Simulation summary

V₂TaC₂ in C2/c, no. 15; r2SCAN; bulk modulus B0: 237 GPa
Ca₂CN₂H₂ in P-3m1, no. 164, on the lattice of Sr2CN2H2; HSE06; bulk modulus B0: 24 GPa
Zr₄AuC₂As in P-6m2, no. 187; PET-OMat-S (machine-learned potential); bulk modulus B0: 147 GPa
YMgAl4 in F-43m, on the lattice of CaMgAl4; MACE-MPA-0 (machine-learned potential); bulk modulus B0: 60 GPa
RbTlSc₂Se₄ in P-6m2, no. 187, on the lattice of RbTlSc2S4; r2SCAN; bulk modulus B0: 75 GPa
Pd₄AuIn in C2/m, no. 12; PET-OMAD-S (machine-learned potential); bulk modulus B0: 167 GPa
Zr₃Ta₅N₆ in C2/m, no. 12, on the lattice of Ta5Nb3N6; PBEsol; bulk modulus B0: 353 GPa
CaMn₂O₃ in Immm, no. 71; PET-OMat-S (machine-learned potential); bulk modulus B0: 127 GPa
Mn3Ge in Pm-3n, on the lattice of Mo3Ge; r2SCAN; bulk modulus B0: 82 GPa [observed: unstrained Mn3Ge (hexagonal, P63/mmc): bulk modulus 66 GPa (resonant ultrasound spectroscopy)]
cubic perovskite TlNiF3 in Pm-3m; r2SCAN (remark: not the ground state); bulk modulus B0: 91 GPa
TiRu8 in I4/mmm; PET-MAD-S 1.6 (machine-learned potential); bulk modulus B0: 244 GPa
KPtH₃ in P6₃/mmc, no. 194, on the lattice of KPdH3; PBEsol; bulk modulus B0: 35 GPa
Ni₄Au₃ in I4/mmm, no. 139; r2SCAN (remark: doubtful); bulk modulus B0: 174 GPa
Y₅Sn₃N₈ in R-3m, no. 166; PBEsol; bulk modulus B0: 141 GPa
Rh₂CoCuAl₄ in R-3m, no. 166; PET-OMat-S (machine-learned potential); bulk modulus B0: 164 GPa
Sc2MnNi3 in Cmmm; PET-OMat-S (machine-learned potential); bulk modulus B0: 115 GPa
carbon ditelluride (CTe₂) in Ibam, no. 72; HSE06+D3(BJ); bulk modulus B0: 9 GPa
NiWAs2 in P63/mmc; r2SCAN; bulk modulus B0: 173 GPa
V₅S₂ in I4/mmm, no. 139; rVV10; bulk modulus B0: 86 GPa
Nb₅Mo in P-3m1, no. 164; HSE06; bulk modulus B0: 196 GPa
Pb4CdTe5 in Immm; PET-OMat-S (machine-learned potential); bulk modulus B0: 39 GPa
Ru₂FeNiAl₄ in P4mm, no. 99; PBEsol; bulk modulus B0: 197 GPa
silver(II) hexafluoroantimonate (AgSb₂F₁₂) in P-1, no. 2; r²SCAN+D3(BJ); bulk modulus B0: 20 GPa
VMoPt₈ in P4/m, no. 83; HSE06; bulk modulus B0: 285 GPa
Ni₇Ga₃ in C2/m, no. 12; MACE-MPA-0 (machine-learned potential); bulk modulus B0: 170 GPa
WTi2Ge2Si4 in C2/m; PET-MAD-S 1.6 (machine-learned potential); bulk modulus B0: 136 GPa
FeNbO₃ in R-3c, no. 167; PET-OMat-S (machine-learned potential); bulk modulus B0: 181 GPa
Ir₃Pd₅ in Cmmm, no. 65; PET-MAD-S 1.6 (machine-learned potential); bulk modulus B0: 229 GPa
Ca₃HgO in Pm-3m, no. 221, on the lattice of Ca3ZnO; HSE06; bulk modulus B0: 53 GPa
Se₂Te in C2, no. 5; PET-MAD-S 1.6+D3(BJ) (machine-learned potential) (remark: doubtful: it relaxed to a cell whose proportions differ from the given one's by over 8%); bulk modulus B0: 18 GPa
Zr6O3N in R32, R32 order with 50% unlike pairs; SevenNet-l3i5 (machine-learned potential); bulk modulus B0: 207 GPa
YHBrI in P-3m1, no. 164; PET-MAD-S 1.6+D3(BJ) (machine-learned potential); bulk modulus B0: 29 GPa